Formula; Space group; System; Functional; Remark; Result; lab value
cubic Ba2InTaO6; Fm-3m, cubic; -; HSEsol; -; computed electronic band gap 5.77 eV; -
rhombohedral HfVWC2; R3m, rhombohedral; -; r2SCAN meta-GGA; -; average volume per atom 12.0 Å3/atom; -
monoclinic YScTa2O8; P2, monoclinic; -; DFT (PBEsol); -; static relative permittivity 23.4; -
zinc blende InP; -; +1% uniaxial strain parallel to [111]; PET-OMat-S+D3(BJ) (machine-learned potential); -; average volume per atom 25.7 Å3/atom; unstrained InP (F-43m): volume = 25.03 Å³/atom (diffraction)
rhombohedral Al2ScInN4; R-3m, rhombohedral; -; DFT (PBEsol); -; computed electronic band gap 1.44 eV; -
GaBP2; P3m1; -1% biaxial strain in the (0001) plane; DFT (PBEsol); -; average volume per atom 15.3 Å3/atom; -
tetragonal Ti2Mo2CN; I-4m2, tetragonal; -; DFT (PBEsol); -; "elastic stiffness coefficient c33 233.3 GPa; elastic stiffness coefficient c44 90.80 GPa; ħω_p (directional average) 3.408 eV; in-plane Drude plasma frequency 3.511 eV; ωp ∥ c 3.191 eV; orientation-averaged ρλ product 11.02 10⁻¹⁶ Ω m²"; -
zinc blende AlP; -; -; DFT (PBEsol); -; "GH 45.77 GPa; VRH-averaged elastic modulus E 116.8 GPa; elastic stiffness coefficient c11 128.0 GPa; elastic stiffness coefficient c12 66.38 GPa; elastic stiffness coefficient c44 59.68 GPa"; -
tetragonal Ti2MoCN2; I4/mmm, tetragonal; -; DFT (PBEsol); -; "ρλ perpendicular to the c-axis 5.534 10⁻¹⁶ Ω m²; c-axis resistivity–mean free path product 22.44 10⁻¹⁶ Ω m²; ν (Hill average) 0.249; speed of sound (longitudinal, polycrystalline) 9.243 km s⁻¹; aggregate shear-wave velocity VS 5.342 km s⁻¹; Debye temperature derived from elastic moduli 830.3 K"; -
half-Heusler LiZnAs; -; biaxial ε∥ = -2%, (001) plane; DFT (PBEsol); -; "strain energy Es 5.560 meV atom⁻¹; mean biaxial stress (tension positive) -2.622 GPa"; -
cubic diamond (C); -; biaxial ε∥ = -2%, (001) plane; DFT (PBEsol); -; "lowest ω_opt(Γ) (< 0 if imaginary) 1342 cm-1; directionally averaged lattice thermal conductivity κL at 300 K 2762 W/(m·K); κ_lat ⊥ c at 300 K 2742 W/(m·K); lattice thermal conductivity parallel to c (300 K) 2801 W/(m·K); average lattice thermal conductivity of the isotopically pure crystal at 300 K 3724 W/(m·K)"; unstrained C (diamond, Fd-3m): thermal conductivity = 2000 W/(m K) (type I), thermal conductivity = 2000 W/(m K)
Ta; Im-3m; -; DFT (PBEsol); -; K0 211 GPa; bulk modulus = 196.3 GPa (bcc, polycrystal, 298 K)
Ga; Cmce; -; DFT (PBEsol); doubtful; mean Fermi velocity ⟨vF⟩ 7.706 10⁵ m/s; -
CsCl-type LuIr; -; -; LAK; doubtful: the k-mesh, or the interpolation on it, may be too coarse; mean density of states in a window of roughly ±0.2 eV centred on EF 0.126 states/eV per atom; -
RhPtRuAl3; P4mm; -; DFT (PBE); -; E_f -0.94 eV per atom; -
ceria (CeO2); -; (001) biaxial strain, ε∥ = +2%, ε⊥ = 0; SevenNet-0 (machine-learned potential); -; lowest ω_opt(Γ) (< 0 if imaginary) 190.5 cm-1; -